First-principles data

[WC] BeZnSe2 in P3m1, -4.5% uniaxial strain along [0001]: volume = 19.2 Å³ per atom
[DFT-LDA] BeIn2SiN4 in I-42m: volume = 11.3 Å³ per atom
[r²SCAN] NiZrGe2 in No. 129: volume = 16.2 Å³ per atom
[HSE] GaNi in No. 63: volume = 12.6 Å³ per atom [experiment: GaNi (Pm-3m): volume = 12.02 Å³/atom (diffraction)]
[SCAN+rVV10] Cs2RbAlF6 in Fm-3m: volume = 17.9 Å³ per atom
[GGA-PBEsol] SrPdAg4 in P-6m2, -2% biaxial strain in the (10-10) plane: volume = 19.7 Å³ per atom
[SevenNet-0 (machine-learned potential)] VBaN2 in No. 129: volume = 15.8 Å³ per atom
[HSE03] Ni2PdRuGe2 in No. 99: volume = 13.0 Å³ per atom
[PET-OMAD-S (machine-learned potential)] Al2In2PAs3 in No. 115: volume = 24.8 Å³ per atom
[DFT-LDA] GaP in No. 136: volume = 20.7 Å³ per atom [experiment: GaP (F-43m): volume = 20.24 Å³/atom (diffraction)]
[GGA-PBEsol] pyrite-type MgO2, +1.5% uniaxial strain along [001]: volume = 9.5 Å³ per atom
[GGA-PBEsol] TiMo3 in Immm: volume = 15.3 Å³ per atom